At the PET-OMat-S (machine-learned potential) level, a two-dimensional (2D) nanosheet of trigonal VSSe (No. 156) (1-layer-thick film) (remark: doubtful: it includes the strain energy of another functional's geometry) shows a formation energy of -0.78 eV per atom.

At the DFT (PBEsol) level, a film, in (111) orientation, of Cu (roughly 10 Å in thickness, outermost Cu sites occupied by In) shows a mean distance to the nearest neighbour of 2.530 Å, a height between the outermost atoms of 9.085 Å and a distance from a replaced site to the nearest atom of the rest of the film of 2.872 Å.

At the DFT (PBE) level, monoclinic TiVGeSi3 (100) (No. 5) (8.3 Å thin film) shows a surface energy of 1.73 J/m².

According to MACE-MPA-0 (machine-learned potential), trigonal Si8GeC5Sn2 (No. 156) has a highest zone-centre vibration of the computed cell of 852.6 cm⁻¹.

According to PBE+D3(BJ), a two-dimensional (2D) nanosheet of monoclinic BiInSb2Te6 (No. 8) (1-layer-thick film) (remark: doubtful) has an electron affinity of 4.88 eV.

According to DFT (PBE), a neutral missing Pd atom (VPd) in tetragonal IrPd2NiGe2 (No. 115) (cell size N_atoms = 24) has a density of states within about 0.4 eV of the Fermi level of 0.434 states/eV per atom.

According to DFT (PBEsol), rhombohedral MgZnSiGeO6 (No. 146) has a theoretical band gap of 3.33 eV.

At the DFT (PBEsol) level, Zn substituting for Al (site 4 of 4) in Al4P3Sb (R3m) (1 in 16) shows a density of states within about 0.4 eV of the Fermi level of 0.071 states/eV per atom.

According to DFT (PBEsol), neutral Li at an interstitial site (Li_i) in zinc-blende BP (No. 216) (cell size N_atoms = 54) has a theoretical widest gap near the Fermi level of 1.105 eV and a theoretical gap between filled and empty levels of 0.000 eV. As measured, undoped BP (F-43m) has a band gap of 2.0 eV (300 K).

According to MACE-MPA-0 (machine-learned potential), the (001) surface of Al2SiO5 (Cmcm) (4.5 Å film) has a surface energy of 1.74 J/m².

According to DFT (PBE), the (0001) surface of hcp Pd (P63/mmc) (9.3 Å film) has a density of states within about 0.2 eV of the Fermi level of 2.374 states/eV per atom.

At the DFT (PBE) level, the (001) surface of rock-salt ZrC (Fm-3m) (7.1 Å film) shows a surface energy of 1.61 J/m². Measurements on ZrC (Fm-3m) find a mean surface energy of 0.9 J/m².